Computed values

SCAN predicts that VSnS4 in Cmmm (on the lattice of NbSnS4) has a DOS within ~0.2 eV of EF of 0.346 states/eV per atom, a degree of spin polarisation around EF of 78.84 % and a largest local magnetic moment (spin contribution) of 1.424 Bohr magnetons.

PBE0 gives cubic perovskite lead hafnate (relaxed from Pmmm) (remark: doubtful: it includes the strain energy of another functional's geometry) a relative energy E_rel (reference: Pm-3m structure) of 0.06 meV atom⁻¹.

PBE gives ordered In0.5Ga0.5Se0.5Te0.5 in Ima2 (ε_biax = +1.5% in the (001) plane) a cell parameter a of 6.689 angstrom, a lattice constant b of 8.569 angstrom, a c of 8.296 angstrom, a theoretical density of 5.463 g cm⁻³, an average nearest-neighbor distance of 2.745 angstrom and a minimum distance from Te to its nearest neighbors of 2.684 angstrom.

PBE gives ilmenite-type manganese metagermanate in R-3 (ε_biax = +2.4% in the (0001) plane) a calculated electronic band gap of 0.8 eV.

PBEsol gives Fe3NiAs4 in Pm a theoretical density of 8.350 g cm⁻³, an average nearest-neighbor distance of 2.302 angstrom, a cell parameter a of 5.214 angstrom, a lattice constant b of 3.434 angstrom, a c of 5.842 angstrom and a β angle of the conventional unit cell of 90.23 degrees.

MACE-MPA-0 (machine-learned potential) gives SnSO5 in Pnma a formation energy from the elements of -1.5 eV per atom.

r²SCAN gives ordered Si0.5Ge0.5 in Cm (remark: without LO-TO splitting) an ω_max(Γ) of 484 cm-1. Experiment gives Si0.5Ge0.5 (diamond-type random alloy, Fd-3m) a highest zone-centre phonon of 490 cm⁻¹ (film, 300 K, Raman scattering).

revPBE+U gives europium hexaboride (EuB6) in Pm-3m a calculated electronic band gap of 0.0 eV.

PBE predicts that Sn4Se5S3 in Cm (+1% uniaxial strain along [100], other dimensions held) has a calculated direct band gap of 0.415 eV.

PBEsol predicts that ordered Hf0.5Ti0.5NbN2 in P2/m (under uniaxial strain of +1% in the [001] direction) has a cell parameter a of 5.316 angstrom, a lattice constant b of 3.073 angstrom, a c of 5.436 angstrom, a theoretical density of 9.280 g cm⁻³, an average nearest-neighbor distance of 2.164 angstrom and a minimum distance from Ti to its nearest neighbors of 2.141 angstrom.

PET-OMAD-S (machine-learned potential) gives Mg5ZnO6 in C2/m (ε_biax = -1.2% in the (001) plane) a volume of 9 Å3/atom.

PBEsol predicts that TaW2N3 in P-6m2 has a DOS within ~0.4 eV of EF of 0.383 states/eV per atom.